{"formula": "Co2Pd", "sg": "P-3m1", "case": "+1.5% uniaxial strain along [0001], other dimensions held", "xc": "DFT-LDA", "density of states within about 0.2 eV of the Fermi energy [states/eV per atom]": 0.938, "⟨vF⟩ [10⁵ m/s]": 3.552, "DOS spin polarization near EF [%]": -59.72, "maximum spin magnetic moment on a single atom [μB]": 1.790}
{"formula": "Cu2ZnSnO4", "sg": "P-3m1", "xc": "MACE-MPA-0 (machine-learned potential)", "remark": "without LO-TO splitting", "top zone-centre optical mode [cm^-1]": 658}
{"formula": "layered hexagonal ScN", "xc": "SevenNet-l3i5+D3(BJ) (machine-learned potential)", "V/N [Å^3/atom]": 13.2, "observed": "ScN (Fm-3m): volume 10.94 Å³/atom (diffraction)"}
{"formula": "rock-salt YAs", "xc": "GGA-PBEsol", "V/N [Å^3/atom]": 23.8, "observed": "volume 24.21 Å³/atom (diffraction)"}
{"formula": "MoCoSi4", "sg": "R-3m", "xc": "vdW-DF-cx", "remark": "doubtful: it includes the strain energy of another functional's geometry", "enthalpy of formation [eV/atom]": -0.25}
{"formula": "PbCdSe2", "sg": "R3m", "xc": "HSE06@PBE", "theoretical band gap [eV]": 1.42}
{"formula": "Na3SeS2", "sg": "P4/mmm", "xc": "MACE-MPA-0 (machine-learned potential)", "minimum optical phonon frequency ω_min at the Γ point (imaginary modes negative) [cm^-1]": 41.39}
{"formula": "wurtzite SiGe", "case": "under biaxial strain of +2.4% in the (10-10) plane, other dimensions fixed", "xc": "GFN1-xTB (tight binding)", "strain energy [meV per atom]": 13.80, "mean in-plane normal stress in the tension-positive convention [GPa]": 3.684}